Computed values

PBE+D3(BJ) run on HfSeTe, sheet, two layers, parallel, Te over Te finished: lattice parameter a = 3.805 Å, mean distance to the closest neighbouring atom = 2.735 Å, z_max − z_min of the atomic positions = 9.768 Å, center-to-center interlayer distance = 6.395 Å
DFT (PBE) run on CdHg2S3Se3Zn3 [Cm], 1 + 1 superlattice finished: ΔH_f = -0.48 eV per atom
DFT (PBE) run on manganese silver zinc carbide Mn6AgZnC2 [P4/mmm] finished: density of states within about 0.4 eV of the Fermi energy = 0.733 states/eV per atom, electron spin polarization in an energy window around E_F = -21.71 %, largest local spin magnetic moment μ_spin = 2.634 μB
rev-vdW-DF2 run on HfNbSe8TaZr [Pm], 2 + 2 superlattice finished: ΔH_f = -1.06 eV per atom
PBE+D3(BJ) run on SSeV, ultrathin sheet (remark: doubtful) finished: density of states within about 0.2 eV of the Fermi energy = 0.881 states/eV per atom
MACE-MPA-0 (machine-learned potential) run on MnP-type platinum monogermanide [Pnma] finished: ΔH_f = -0.49 eV per atom [observed: formation enthalpy = -90.79 kJ/mol, or -0.4705 eV/atom (direct synthesis calorimetry)]
DFT (PBE) run on LuZr intermetallic [P-6m2], 1 + 1 superlattice finished: density of states within about 0.4 eV of the Fermi energy = 1.303 states/eV per atom
Stillinger-Weber (force field) run on ordered CdS0.5Te0.5 [P3m1] finished: volume per atom = 29.1 Å3/atom
r2SCAN+rVV10 run on Mo2SSeTe2 [P3m1] (remark: doubtful: it includes the strain energy of another functional's geometry) finished: ΔH_f = -0.55 eV per atom
PBE+D3 run on GaSSbSe2, ultrathin sheet, two layers, turned 180°, Se over S (remark: doubtful: it includes the strain energy of another functional's geometry) finished: adhesion energy between the two layers = 0.210 J m-2
revPBE+D3(BJ) run on ordered Mg0.5Cd0.5O [Cm] finished: theoretical E_gap = 1.14 eV
r2SCAN+D3(BJ) run on S3Se4Sn4Te [P3m1] finished: lattice parameter a = 3.791 Å, unit-cell edge length c = 24.80 Å, calculated density = 5.456 g/cm3, mean distance to the closest neighbouring atom = 2.673 Å, average distance between Sn and its 6 nearest neighbours = 2.692 Å